* BN (F-43m): GLLB-SC calculated smallest direct gap 11.30 eV [measured: BN (hexagonal (h-BN), P63/mmc): smallest direct gap = 6.45 eV (film, doped, 300 K, photocurrent excitation spectroscopy)]
* In<sub>3</sub>AlP<sub>4</sub> (Cm), (010) surface plane, 8.3 Å thick: DFT (PBE) calculated smallest direct gap 1.483 eV [measured: In3AlP4 (alloy, P63mc): band gap = 2.05 eV (nanostructure, 300 K, cathodoluminescence)]
* InAlSb2 (R3m), (11-20) surface, 9.1 Å film: HSE06@PBE calculated smallest direct gap 1.485 eV
* KMgAs (P4/nmm), (100) surface plane, 4.6 Å thick: RPBE calculated smallest direct gap 1.507 eV
* Ge3SSeTe (P3m1): PBE0@PBE calculated smallest direct gap 1.058 eV
* BiSbSTe<sub>2</sub> (C2/m), (010) surface plane, 4.2 Å thick: DFT (PBE) calculated smallest direct gap 1.463 eV
* AlTaO<sub>4</sub> (C2/m): DFT-LDA calculated smallest direct gap 4.225 eV
* In<sub>2</sub>Si<sub>2</sub>O<sub>7</sub> (C2/m), (110) surface plane, 10.4 Å thick: HSE06@PBE calculated smallest direct gap 4.283 eV
* ScZnInO<sub>4</sub> (R3m), (11-20) surface plane, 5.2 Å thick: DFT (PBEsol) calculated smallest direct gap 1.669 eV
* BiSb<sub>3</sub>Se<sub>2</sub>Te<sub>4</sub> (Cm), isolated sheet, 1L nanosheet: PBE+D3(BJ) calculated smallest direct gap 0.996 eV
* SrSnS<sub>2</sub> (P2<sub>1</sub>/c): HSE06@PBE calculated smallest direct gap 1.968 eV
* NaLiAl2Se4 (C2221), (100) surface, 9.1 Å film: r2SCAN+rVV10 calculated smallest direct gap 1.462 eV
* θ-Al2O3 (C2/m), (100) surface, 5.8 Å film: DFT-LDA calculated smallest direct gap 4.080 eV [measured: bulk Al2O3 (hR10, R-3c): band gap = 8.7 eV (ceramic, >99% purity)]
* Sc<sub>2</sub>Se<sub>2</sub>Te (I-4m2): GLLB-SC calculated smallest direct gap 1.073 eV
* TlBiTe<sub>2</sub> (R-3m), (10-10) surface plane, 6.6 Å thick: HSE03 (remark: doubtful: the step to a band edge, which was taken from another method's bands, may not hold here) calculated smallest direct gap 0.340 eV
* zinc-blende BAs, (110) surface plane, 15.3 Å thick: PBE+D3(BJ) calculated smallest direct gap 1.500 eV [measured: bulk BAs (F-43m): smallest direct gap = 4.12 eV (298 K, ellipsometry)]
* K2PtCl6-type Rb<sub>2</sub>TiCl<sub>6</sub>, (111) surface plane, 17.1 Å thick: DFT (PBEsol) calculated smallest direct gap 2.194 eV
* InCu<sub>3</sub>O<sub>2</sub> (R-3m), (0001) surface plane, 6.5 Å thick: DFT (PBE) calculated smallest direct gap 0.895 eV
* Mo<sub>2</sub>Se<sub>3</sub>Te (Pmc2<sub>1</sub>), isolated sheet, 1L nanosheet: PBE+D3(BJ) calculated smallest direct gap 1.389 eV [measured: Mo2Se3Te (alloy, P63/mmc): optical gap = 1.42 eV (1 layer, photoluminescence peak)]
* HfOS (P213), (001) surface, 5.7 Å film: PW91 calculated smallest direct gap 2.711 eV
* In<sub>3</sub>PAsSb (Imm2), (100) surface plane, 10.9 Å thick: HSE06 hybrid DFT calculated smallest direct gap 1.191 eV
* Sn<sub>2</sub>S<sub>3</sub>Se (Pmc2<sub>1</sub>), isolated sheet, 1L nanosheet: HSE03 calculated smallest direct gap 1.692 eV
* InAl<sub>2</sub>P<sub>3</sub> (P3m1): GLLB-SC calculated smallest direct gap 3.126 eV
* Sc4InN5 (C2/m), (100) surface, 13.8 Å film: HSEsol calculated smallest direct gap 1.040 eV
* CuPt-ordered In2PAs (R3m), (11-20) surface, 8.5 Å film: DFT (PBE) calculated smallest direct gap 1.249 eV
* ordered In0.5Ga0.5AlO3 (P-3m1): HSE06@PBE calculated smallest direct gap 4.509 eV
* Pb2SSe (P4/nmm): HSE06 hybrid DFT calculated smallest direct gap 0.694 eV [measured: PbS0.5Se0.5 (alloy, Fm-3m): band gap = 0.33 eV (300 K)]
* WMoTe<sub>4</sub> (Cm): HSE06@PBE calculated smallest direct gap 1.393 eV
* Al3BP4 (Cm): PBE0@PBE calculated smallest direct gap 2.217 eV
* RbKCl<sub>2</sub> (P4/mmm), (110) surface plane, 19.7 Å thick: HSE06@PBE calculated smallest direct gap 6.025 eV
* ScSbSeTe<sub>2</sub> (R3m), isolated sheet, 2 layers thick: rVV10 calculated smallest direct gap 0.383 eV
* CdCl2-type CdBr<sub>2</sub>, isolated sheet, 3 layers thick: HSEsol calculated smallest direct gap 4.098 eV [measured: bulk CdBr2 (R-3m): band gap = 4.47 eV]